Simulation summary

| formula | symmetry | system | experiment | functional | remark | highest zone-center phonon [cm⁻¹] |
|---|---|---|---|---|---|---|
| In3NPAs | P3m1, No. 156 | - | - | PET-OMat-S (machine-learned potential) | without LO-TO splitting | 460 |
| ordered Cd0.5Zn0.5SnO3 | R3, No. 146 | - | - | DFT-PBEsol | without LO-TO splitting | 601 |
| KLiTa2O6 | R3 | -1.5% biaxial strain in the (0001) plane | - | DFT-PBEsol | without LO-TO splitting | 941 |
| PdCo3 | R-3m, No. 166 | - | - | PET-OMat-S (machine-learned potential) | without LO-TO splitting | 259 |
| zinc-blende InP | F-43m | -3% biaxial strain in the (001) plane | unstrained InP (zincblende, F-43m): highest zone-centre phonon 308.2 cm⁻¹ (4.2 K, quoted from earlier work) | GFN1-xTB (tight binding) | without LO-TO splitting | 350 |
| CoCu | P-6m2, No. 187 | - | - | PET-OMat-S (machine-learned potential) | without LO-TO splitting | 262 |
| AuCu2Sn3 | P-3m1 | - | - | PET-OMat-S (machine-learned potential) | without LO-TO splitting | 213 |
| Pb2NbTiO6 | P4/mmm, No. 123 | - | - | MACE-MPA-0 (machine-learned potential) | without LO-TO splitting | 455 |